Calculated properties

Compound & Symmetry & System & Method & Remark & Result & expt. \\
\hline
Be$_{3}$Al$_{2}$F$_{12}$ & R-3c, rhombohedral & - & DFT (r2SCAN) & - & density ρ 2.45 g cm⁻³; energy relative to competing phases 8 meV/atom; E$_{coh}$ 5.38 eV/atom & - \\
LiTmZrSe$_{4}$ & P4$_{1}$22, tetragonal & - & DFT (r2SCAN) & - & density ρ 5.37 g cm⁻³; energy relative to competing phases 6 meV/atom & - \\
NbAl & Cmmm, orthorhombic & - & r²SCAN, from the Fermi surface & - & direction-averaged plasma frequency 5.48 eV & - \\
Li$_{2}$GeSe$_{3}$ & Cmc2$_{1}$, orthorhombic & - & the study of doping limits (r²SCAN+rVV10, against HSE06's band edges) & - & p-type doping limit relative to the valence band maximum 0.70 eV; n-type Fermi-level pinning position below the conduction band edge 0.67 eV; lower of the n-type and p-type doping limits 0.67 eV & - \\
Ba$_{2}$O (11-20) surface & P-3m1, trigonal & - & r²SCAN+rVV10 & - & work function Φ 2.51 eV & - \\
La$_{2}$AsO$_{2}$ & P4$_{2}$/mnm, tetragonal & non-spin-polarized & DFT (r2SCAN) & - & volume per atom 22.9 Å^3/atom & - \\
nickel tellurite (NiTeO$_{3}$) & P6$_{3}$22, hexagonal & - & r²SCAN+U & - & largest atomic magnetic moment 1.70 μB; magnetic polarization J 0.00 T; ferromagnetic stabilization energy relative to the lowest competing magnetic order -9 meV per magnetic atom & NiTeO3 (Pnma): ordered moment 1.88 μB (for Ni, along b, 2.5 K, neutron powder diffraction) \\
Li3AlSb2 & Cmce & - & r²SCAN+rVV10 & - & magnetic moment 0.00 μB/atom & - \\
PbHgZn5In8Se20 & I-4 & interstitial Ag & r²SCAN+rVV10 & - & binding energy (BE) of one additional Ag atom 0.13 eV; partial atomic volume of a single added Ag atom 34.8 Å3; change in the cell's net magnetic moment due to a single silver interstitial 0.99 μB & - \\
Hg$_{2}$CdZnS$_{4}$ & P222$_{1}$, orthorhombic & - & DFT (r2SCAN) & - & enthalpy of formation -0.54 eV/atom & - \\
Rb$_{2}$Zn$_{2}$ThSeS$_{4}$ & C2/c, monoclinic & - & hybrid DFT (HSE06) & - & theoretical band gap 2.42 eV & - \\
TmCu4Cd & F-43m & - & DFT (r2SCAN) & - & enthalpy of formation -0.28 eV/atom & - \\
HoPd3S4 & Pm-3n & (211) surface & RPBE & - & E$_{ads}$(O) from RPBE 0.76 eV; energy of adsorption of CO (GGA-RPBE) -0.86 eV; RPBE ΔΔE_ads (O − CO) 1.63 eV & - \\
titanyl sulfate (TiO(SO$_{4}$)) & C2/c, monoclinic & - & DFT (r2SCAN) & - & volume per atom 12.0 Å^3/atom & TiO(SO4) (Pnma): volume 12.95 Å³/atom (298 K, diffraction) \\
α-calcium fluoride & - & - & TDDFT on the F centre (PBE0, in an embedded cluster) & - & TDDFT ⟨E$_{abs}$⟩ of the F center 3.17 eV; TDDFT transition energy of the lowest F-center sub-band 3.17 eV; F-band splitting from TDDFT 0.00 eV & - \\
Na$_{6}$MgAl$_{4}$SnO$_{12}$ & C2, monoclinic & - & DFT (r2SCAN) & - & magnetic moment 0.00 μB/atom & - \\
Hf5CuGe3 & P63/mcm & - & DFT (r2SCAN) & - & volume per atom 17.9 Å^3/atom & - \\
KNi$_{10}$Ge$_{5}$ (001) surface & P4/m, tetragonal & non-spin-polarized & RPBE & - & work function Φ 1.94 eV & - \\
HfV$_{2}$C$_{2}$ & R-3m, rhombohedral & - & DFT (r2SCAN) & - & volume per atom 11.6 Å^3/atom & - \\
Ta$_{2}$WMo$_{2}$O$_{14}$ & C2/m, monoclinic & - & r²SCAN+rVV10 & - & density ρ 5.84 g cm⁻³; energy relative to competing phases 27 meV/atom; E$_{coh}$ 6.55 eV/atom & - \\
PrLuO$_{3}$ perovskite & - & - & r²SCAN+rVV10 & - & energy separation to the next conduction band at the CBM 0.00 eV; smallest separation ΔE$_{min}$ to the next band for near-edge hole states 0.00 eV; minimum eigenvalue of the hole effective-mass tensor 1.67 m0; largest principal effective mass of holes 2.89 m0; splitting between the spin-up and spin-down valence band maxima 0.00 eV; vertical energy spacing from the valence band edge to the next band below 0.02 eV & - \\
La$_{2}$Si$_{3}$ (010) surface & Cmcm, orthorhombic & - & DFT (r2SCAN) & on (010), next to La and Si & DFT-r2SCAN reaction barrier for N$_{2}$ dissociation from the adsorbed molecular precursor 0.67 eV; N$_{2}$ dissociation TS energy (r2SCAN) -0.05 eV; r2SCAN energy of N$_{2}$ fragments coadsorbed on neighboring sites -2.14 eV & - \\
Ba$_{3}$SiTe$_{5}$ & Pna2$_{1}$, orthorhombic & - & DFT (r2SCAN) & - & density ρ 5.01 g cm⁻³; energy relative to competing phases 36 meV/atom; E$_{coh}$ 3.89 eV/atom & - \\
Ti$_{2}$BO & R-3m, rhombohedral & - & DFT (r2SCAN) & - & enthalpy of formation -1.81 eV/atom & - \\